Simulation summary

Formula; Symmetry; Case; experiment; Method; Remark; Result
barium nickel niobate; P-3m1; -; -; LC-ωPBE; doubtful: the step to a band edge, which was taken from another method's bands, may not hold here; calculated band-gap energy 9.5 eV
MoTaN; P4/nmm; +2% uniaxial strain along [001]; unstrained MoTaN (P4/nmm): volume 12.34 Å³/atom (diffraction); r2SCAN; -; volume per atom 13 A^3/atom
Cu6LuSe8; Fm-3m; -; -; PBEsol; -; volume per atom 25 A^3/atom
copper aluminum oxide; R3m; -; -; HSE06; -; calculated band-gap energy 0.0 eV
CdLa2S4; Fd-3m; -; -; revTPSS; -; volume per atom 29 A^3/atom
Ni4Co; R-3m; +2.4% uniaxial strain along [0001]; -; PBEsol+DMFT; -; "maximum long-time d-shell magnetic moment in the paramagnetic phase 0.943 μB; largest instantaneous d-shell magnetic moment 1.654 μB; mass enhancement m*/m 2.278"
Ti4Zr2GeAs2; Amm2; +2% biaxial strain in the (001) plane; -; r2SCAN; doubtful: the average over energy may be far from the value at the Fermi level itself, and can even change the other way; density of states within about 0.2 eV of the Fermi energy 0.400 states/eV per atom
CeRhIn; P-62m; +1.5% biaxial strain in the (0001) plane; -; r2SCAN; -; "density of states within about 0.2 eV of the Fermi energy 1.275 states/eV per atom; elastic strain energy 2.949 meV atom⁻¹; average in-plane stress (tensile positive) 1.665 GPa"
YNi2P2; Fddd; -; -; LDA; -; density of states within about 0.2 eV of the Fermi energy 0.360 states/eV per atom
Ga2AlAg3S6; P31c; +2.4% uniaxial strain along [11-20], other dimensions held; -; SG4; -; calculated band-gap energy 1.0 eV
PtI2Br; C2/c; -1% biaxial strain in the (001) plane; -; HSE06; -; volume per atom 35 A^3/atom
NbTiCrN3; I4mm; -; -; r2SCAN; "not the ground state; doubtful"; enthalpy of formation -1.3 eV atom⁻¹
AlCr2YO6; R3; -; -; PBEsol; -; enthalpy of formation -2.6 eV atom⁻¹
C4H4N8O2; P21/c; +2.4% uniaxial strain along [001], other dimensions held; -; HSE06+D3; -; calculated band-gap energy 3.5 eV
Mo2IrCo5; Amm2; -; -; SCAN; -; calculated band-gap energy 0.0 eV
ZnAuPt2Ba4; P-6m2; -; -; r2SCAN; -; enthalpy of formation -0.6 eV atom⁻¹
BaFePdP2; F222; -; -; MACE-MPA-0 (machine-learned potential); -; enthalpy of formation -0.7 eV atom⁻¹
Al5ScAs5Se; P1; -; -; PET-OMat-S (machine-learned potential); -; enthalpy of formation -0.4 eV atom⁻¹
Cu7Ni2; P-31m; -; -; r²SCAN+rVV10; -; enthalpy of formation 0.0 eV atom⁻¹
wurtzite aluminum antimonide; -; -; AlSb (F-43m): volume 28.86 Å³/atom (diffraction); PBEsol; -; volume per atom 29 A^3/atom
β-mercury sulfide; F-43m; -; HgS (F-43m): optical gap 0.54 eV (film, absorption edge from transmission and reflection); HSE06+D3(BJ); -; calculated band-gap energy 0.5 eV
lithium hexahydridoplatinate(IV); Fm-3m; +2% uniaxial strain along [110]; -; PBEsol; -; calculated band-gap energy 2.5 eV
Pt2Ta2HfS10; C2/m; -; -; r2SCAN; -; "reflectivity R(λ = 589 nm) 36.09 %; n at 589 nm 3.105; k (589 nm) 1.607; n at 193 nm 2.072; k (193 nm) 1.519"
HgAu2GeS4; Pmn21; -; -; PBEsol; doubtful; orientationally averaged effective hole mass (harmonic average) 1.075 m_0